First-principles data

formula	space group	system	theory	remark	result	experiment
rhombohedral PtCoO$_2$	R$\bar{3}$m, no. 166	-	hybrid DFT (HSE06)	doubtful: it includes the strain energy of another functional's geometry	ΔE$_f$ -1.1 eV per atom	-
tetragonal Ag$_2$ScInS$_4$	I$\bar{4}$, no. 82	1 + 1 superlattice	DFT (PBEsol)	-	cell volume per atom 24 A^3/atom	-
IrCoSi	P4/nmm	-	DFT (LDA)	doubtful: it includes the strain energy of another functional's geometry	ΔE$_f$ -0.4 eV per atom	-
ordered In$_{0.5}$Ga$_{0.5}$Se	-	nanosheet	SCAN	doubtful	electron affinity (EA) 4.1 eV	-
TaS$_2$	-	nanosheet	r2SCAN+D3(BJ)	-	work function 6.0 eV	-
orthorhombic TaAlSi	Pmn2$_1$, no. 31	2 + 2 superlattice	hybrid DFT (HSE06)	-	density of electronic states g(E) within roughly 0.4 eV on either side of the Fermi level 0.227 states/eV per atom	-
cubic BaSnO$_3$	-	-	DFT (LDA)	doubtful: it includes the strain energy of another functional's geometry	ΔE$_f$ -2.7 eV per atom	-
tetragonal Zr$_4$Ag	I4/mmm, no. 139	-	EAM (force field)	-	cell volume per atom 22 A^3/atom	-
tetragonal VCuAl	P4/nmm, no. 129	-	DFT (PBEsol)	-	cell volume per atom 13 A^3/atom	-
rhombohedral Hf$_2$GaC	R3m, no. 160	-	PET-OMat-S (machine-learned potential)	-	cell volume per atom 17 A^3/atom	-
beta-Mg$_2$Si	-	-	DFT (r2SCAN)	-	incompressibility 58 GPa	bulk modulus = 55 GPa
tetragonal Pd$_2$AuZn	P4/mmm, no. 123	-	hybrid DFT (HSE06)	-	ΔE$_f$ -0.5 eV per atom	-